Computed values

Experiment gives GeS2 (P21/c) a volume of 25.78 Å³/atom (diffraction). We ran DFT (LDA) on β-germanium disulphide [P2_1/c] and found that its volume is 24.1 Å³ per atom. In the lab, MnPtGa (P63/mmc) shows a volume of 15.08 Å³/atom (diffraction). We ran r²SCAN0 on hexagonal MnPtGa [P6_3/mmc] and found that its volume is 15.4 Å³ per atom. In the lab, TaAl3 (I4/mmm) shows a volume of 15.75 Å³/atom (293 K, diffraction). When D022 tantalum trialuminide is calculated with DFT-r2SCAN, the volume is 15.6 Å³ per atom. As measured, TaNi3 (Pmmn) has a volume of 12.34 Å³/atom (diffraction). When TaNi3 intermetallic [P2_1/m] is calculated with PBE0, the volume is 11.9 Å³ per atom.